| compound | space group | theory | cell volume per atom [Å³ per atom] | experiment |
|---|---|---|---|---|
| Cs2CdSeSO6 | R3m | LDA | 17 | - |
| ordered PbTe0.25Se0.75 | Pm-3m | PBE | 32 | - |
| Au3Cu | Pm-3m | r2SCAN | 16 | volume 17.07 Å³/atom (diffraction) |
| wurtzite CdO | - | r2SCAN | 16 | CdO (Fm-3m): volume 12.94 Å³/atom (diffraction) |
| ordered Sn0.5Ge0.5Se | Cmc2_1 | PET-OMat-S (machine-learned potential) | 26 | - |
| Pd3Ni3Ge2Si | Pm | PBEsol | 13 | - |
| Ca3Ag3Sb2As | P-62m | PBEsol | 23 | - |
| LaAlGe | I4_1md | LDA | 22 | volume 23.23 Å³/atom (diffraction) |